First-principles data

At the DFT (PBEsol) level, Zn2Sn2GeO8 [C2/m] shows a calculated band gap of 1.16 eV. Measurements on SnTe (Fm-3m) find a volume of 31.11 Å³/atom (diffraction). According to DFT (PBEsol), rock-salt tin telluride has a mean atomic volume of 30.9 A^3/atom. According to DFT (PBE), GeZrTa2O8 [P-4m2] (constrained to the HfZrTa2O8 lattice) has an average nearest-neighbor distance of 2.096 angstrom and an average nearest-neighbor distance at the 4-coordinate Ge site of 2.215 angstrom. According to rigid-ion Morse (force field), MgZnO2 [Pmn21] has a mean atomic volume of 12.4 A^3/atom. According to DFT (r2SCAN), MnCoNi6 [P4/mmm] has a DOS within ~0.2 eV of EF of 0.876 states/eV per atom, a spin polarisation of the electronic states near the Fermi level of -64.47 % and a max. atomic spin moment ms of 3.526 Bohr magnetons. According to HSE06@PBE, GeSi2O6 [C222] (+1.6% uniaxial strain parallel to [100]) has a calculated band gap of 6.37 eV. At the PBE+D3(BJ) level, TiPI [P3m1] shows an elastic stiffness c13 of 9.35 GPa, an elastic stiffness c33 of 57.12 GPa, an elastic stiffness c44 of 18.00 GPa and a Poisson's ratio (Voigt–Reuss–Hill average) of 0.193. Measurements on GaSb (F-43m) find a bulk modulus of 56.3 GPa (zincblende). According to DFT (PBEsol), gallium antimonide has a bulk modulus K of 51 GPa. According to optB88-vdW, a sheet of GaSe has a me* of 0.15 m0. At the PET-OMat-S (machine-learned potential) level, ordered Sn0.75Si0.25C [P-43m] shows a Voigt–Reuss–Hill shear modulus of 100.3 GPa, a Hill Young's modulus EH of 243.8 GPa, an elastic stiffness c11 of 235.7 GPa, an elastic stiffness c12 of 96.22 GPa, an elastic stiffness c44 of 128.0 GPa and a Poisson's ratio (Voigt–Reuss–Hill average) of 0.215. At the Stillinger-Weber (force field) level, Cd3Zn5S5Se3 [Cm] (+0.8% uniaxial strain parallel to [010]) shows a strain energy of 0.422 meV atom⁻¹ and a tension-positive uniaxial stress of 0.733 GPa. At the SevenNet-l3i5 (machine-learned potential) level, ordered Zr0.5Ti0.5N [R-3m] (+0.8% (0001) biaxial strain) shows a mean atomic volume of 11.0 A^3/atom. According to PBE+U, RbAg7Fe2O6 [C2/m] has a max. atomic spin moment ms of 3.710 Bohr magnetons. According to PET-OMAD-S (machine-learned potential), HfTi2NbSi4 [Pmmm] (remark: without LO-TO splitting) has a top zone-centre optical mode of 379 cm^-1. When CdSe (P63mc) is measured, the volume is 28.05 Å³/atom (diffraction). At the DFT (PBEsol) level, zinc-blende cadmium selenide shows a mean atomic volume of 28.2 A^3/atom. As measured, Zr (P63/mmc) has a = 3.23 Å (hexagonal) and a density of 6.5 g/cm³ (α, hcp, 298 K). According to DFT (PBEsol), alpha-zirconium [P63/mmc] has a unit cell dimension a of 3.184 angstrom, a lattice constant c of 5.118 angstrom, a crystal density of 6.744 g/cm^3 and an average nearest-neighbor distance of 3.151 angstrom. Measurements on SrRu2As2 (I4/mmm) find a band gap of 0 eV (a metal, no gap). According to DFT (PBE), SrRu2As2 [I4/mmm] has a calculated band gap of 0.00 eV. At the PET-MAD-S 1.6 (machine-learned potential) level, Ta3C2 [P63/mmc] (remark: without LO-TO splitting) shows a top zone-centre optical mode of 672 cm^-1. Experiment gives Mg (P63/mmc) a Debye temperature of 400 K (calorimetric, low-temperature limit). According to DFT (PBE), hcp magnesium [P63/mmc] has a Debye temperature from elastic constants of 379.9 K. Measurements on BaTiO3 (Pm-3m) find a band gap of 3.41 eV (thermal gap from high-temperature equilibrium conductivity (above 600 C), conductivity minimum vs PO2). According to hybrid DFT (HSE06), cubic barium titanate [Pm-3m] has a calculated lowest direct bandgap of 3.166 eV. According to PBE+U, Ag2NiGeO4 [Pc] has a mean atomic volume of 14.1 A^3/atom. At the LAK level, Fe7Co [Im-3m] (remark: doubtful) shows a mean atomic volume of 12.4 A^3/atom. Experimentally, CdF2 (Fm-3m) has a smallest direct gap of 8.4 eV. According to GW (G₀W₀@PBE), fluorite CdF2 [Fm-3m] has a calculated lowest direct bandgap of 6.118 eV. At the DFT (PBE) level, D022 MoAl3 shows a DOS within ~0.2 eV of EF of 0.761 states/eV per atom and an avg. Fermi velocity vF of 3.121 10⁵ m/s. At the DFT (PBEsol) level, Pb2ZrHfO6 [Fm-3m] shows a me* of 0.27 m0. At the r2SCAN+rVV10 level, TaWS2Se2 [P3m1] (-1.5% (0001) biaxial strain) shows a strain along the (0001) plane normal of 0.552 %. At the PET-OMAD-S (machine-learned potential) level, hcp palladium [P63/mmc] (+1% (10-10) biaxial strain) (remark: without LO-TO splitting) shows a top zone-centre optical mode of 217 cm^-1. When unstrained WC (P-6m2) is measured, the shear modulus is 280 GPa, the Young's modulus is 710 GPa, the C11 is 720 GPa (single crystal, ultrasonic pulse-echo), the C12 is 254 GPa (single crystal), the C13 is 267 GPa (single crystal) and the C33 is 972 GPa (single crystal). According to CHGNet 0.3.0 (machine-learned potential), hexagonal tungsten carbide [P-6m2] (constrained to the WN lattice) has a Voigt–Reuss–Hill shear modulus of 88.68 GPa, a Hill Young's modulus EH of 245.7 GPa, an elastic stiffness c11 of 559.5 GPa, an elastic stiffness c12 of 325.7 GPa, an elastic stiffness c13 of 230.4 GPa and an elastic stiffness c33 of 528.8 GPa. At the PET-OMat-S (machine-learned potential) level, ordered Ru2As0.5P0.5 [P4mm] shows a heat of formation of -0.11 eV atom⁻¹. Experimentally, LuIn3 (Pm-3m) has a Debye temperature of 151 K (single crystal, Grüneisen-Bloch fit to resistivity). At the r2SCAN+SOC level, LuIn3 [Pm-3m] shows a Poisson's ratio (Voigt–Reuss–Hill average) of 0.309, a longitudinal sound speed in the polycrystalline material of 3.297 km s⁻¹, a transverse wave speed cT in a polycrystalline solid of 1.734 km s⁻¹ and a Debye temperature from elastic constants of 201.1 K. At the PET-OMAD-S (machine-learned potential) level, TiPtSi2 [Pm] (+2% uniaxial strain parallel to [100]) shows a strain energy of 2.175 meV atom⁻¹ and a tension-positive uniaxial stress of 1.884 GPa. At the HSE03 level, ordered Ge0.5Si0.5C [P-6m2] (8 GPa) shows a calculated band gap of 0.00 eV.